When Cu$_3$S$_2$Se [P$\bar{6}$m2] is calculated with SevenNet-l3i5 (machine-learned potential), the volume is 18.1 Å^3/atom.
We ran CHGNet 0.3.0 (machine-learned potential) on Cd$_3$Hg$_2$Zn$_2$Te$_7$ [R3m] (+0.75% biaxial strain in the (0001) plane) and found that its volume is 34.6 Å^3/atom.
We ran optB88-vdW on WS$_3$ [Pm$\bar{3}$m] and found that its volume is 25.7 Å^3/atom.
When InAlP2 [P3m1] is calculated with GFN1-xTB (tight binding), the volume is 23.8 Å^3/atom.
We ran PET-MAD-S 1.6+D3(BJ) (machine-learned potential) on Bi3SbTe6 [R3m] (-1.5% biaxial strain in the (0001) plane) and found that its volume is 33.9 Å^3/atom.
When InGa$_2$N$_3$ [P6$_3$mc] (+1% uniaxial strain along [11-20]) is calculated with PET-OMat-S (machine-learned potential), the volume is 13.2 Å^3/atom.
When K3SbS4 [I-43m] is calculated with LAK, the volume is 28.9 Å^3/atom. When K3SbS4 (Cmc21) is measured, the volume is 29.12 Å³/atom (diffraction).
When Ag2PdPbO4 [I-4m2] is calculated with SevenNet-l3i5 (machine-learned potential), the volume is 14.3 Å^3/atom.